Crystal	Symmetry	Case	Method	Remark	Result	experiment
Sn3GeO4	Cm, no. 8	at 6 GPa	rev-vdW-DF2	-	cell length a 4.742 Å; lattice parameter b 4.585 Å; lattice constant c 11.02 Å; density ρ 6.832 g/cc; average nearest-neighbor distance ⟨dNN⟩ 2.068 Å; shortest center-to-vertex distance in the Ge coordination polyhedron 1.927 Å	-
Al3GaAs4	Cm, no. 8	Cm order with 46% unlike pairs	DFT-PBE	doubtful: it includes the strain energy of another functional's geometry	formation energy -0.46 eV per atom	-
Re7Ta3	P3m1, no. 156	at 6 GPa	DFT-PBEsol	-	theoretical Eg 0.00 eV	-
In2GaSb2Bi	Cm, no. 8	-	DFT-PBE	doubtful	arithmetic mean of the Voigt and Reuss shear moduli 19.24 GPa; E_Hill 49.06 GPa; ν_VRH 0.275; longitudinal acoustic velocity (polycrystalline average) 3.247 km s⁻¹; vt (polycrystal) 1.809 km s⁻¹; elastic Debye temperature θD 182.7 K	-
Co6ZrSiGe5	P-6m2	+1% uniaxial strain along [1-100]	DFT-PBEsol	-	cell length a 5.014 Å; lattice constant c 7.642 Å; density ρ 8.397 g/cc; average nearest-neighbor distance ⟨dNN⟩ 2.403 Å; shortest center-to-vertex distance in the Zr coordination polyhedron 2.607 Å; d_max from Zr to its first coordination shell 3.168 Å	-
WTiC	P3m1, no. 156	-	DFT-PBE	-	density of electronic states g(E) within roughly 0.2 eV on either side of the Fermi level 0.327 states/eV per atom; Fermi velocity averaged over the Fermi surface 2.187 10⁵ m/s	-
AlIn2As3	I-4m2, no. 119	-3.6% biaxial strain in the (110) plane	DFT-PBE	without LO-TO splitting	maximum zone-center phonon frequency (no LO-TO splitting) 338 cm^-1	-
2H-SnS2	-	-	HSE06@PBE	doubtful: the k-points may have missed a band edge, or a crossing of bands	theoretical Eg 2.06 eV	optical gap 2.29 eV (300 K, piezoreflectance)
MoHfK2O6	P4/mmm, no. 123	-	PET-OMat-S (machine-learned potential)	-	bulk modulus B 146 GPa	-
NiAs-type MgTe	P63/mmc, no. 194	at 3 GPa	DFT (LDA)	-	V/N 24.6 Å³/atom	MgTe (P63mc) at ambient pressure: volume 32.42 Å³/atom (diffraction)
In2Ga2P3As	R3m	-3% uniaxial strain along [0001]	DFT-PBEsol	doubtful: the gap is so narrow that the bands may be inverted	CBM effective mass 0.14 m₀	-
Ga5As4Sb	R3m, no. 160	-2.4% uniaxial strain along [0001]	GFN1-xTB (tight binding)	-	V/N 24.8 Å³/atom	-